Calculated properties

DFT (PBEsol) run on Ti3Al5 [P4/mmm], on the lattice of Mo3Al5 finished: density of states within about 0.2 eV of the Fermi level = 0.596 states/eV per atom
PBE+D3(BJ) run on antimony telluride (Sb2Te3), 2D sheet, +1% equibiaxial in-plane strain finished: energy relative to the unstrained cell = 1.440 meV/atom, mean in-plane stress, positive in tension = 0.760 N/m
DFT (LDA) run on TlCo2S2 [I4/mmm, No. 139] finished: volume = 16.5 Å³ per atom [measured: volume = 18.13 Å³/atom (diffraction)]
SevenNet-l3i5 (machine-learned potential) run on HfTiC2 [Pmmn], +0.75% biaxial strain in the (010) plane finished: energy relative to the unstrained cell = 2.268 meV/atom, mean in-plane stress, positive in tension = 4.169 GPa
PBE+D3(BJ) run on rutile-type silica (remark: doubtful: it includes the strain energy of another functional's geometry) finished: energy relative to the P6422 structure = -70.32 meV/atom
HSE06@PBE run on tin dioxide (SnO2) [P3_121, No. 152] finished: computed smallest direct gap = 3.265 eV [measured: SnO2 (P42/mnm): band gap = 3.5 eV (n-type electrode)]
rSCAN run on GeSi3C [R3m, No. 160] finished: computed band gap = 0.00 eV
r²SCAN+D4 run on ordered Cd0.25Zn0.75S0.5Se0.5 [P3m1, No. 156], at a pressure of 8 GPa finished: mean electronic relative permittivity = 5.997
vdW-DF run on GaAlNSb [P3m1] finished: density of states within about 0.2 eV of the Fermi level = 0.241 states/eV per atom
PBE+rVV10L run on TiWCGe [R3m, No. 160], in the WTiCSi lattice finished: density of states within about 0.2 eV of the Fermi level = 0.633 states/eV per atom, mean Fermi velocity = 4.399 10⁵ m/s
rSCAN run on cubic perovskite potassium zinc fluoride, +1% uniaxial strain parallel to [001] finished: mean electron effective mass = 0.46 electron masses
DFT (LDA) run on ordered SnS0.5Se0.5 [Pmn2_1, No. 31] finished: volume = 24.3 Å³ per atom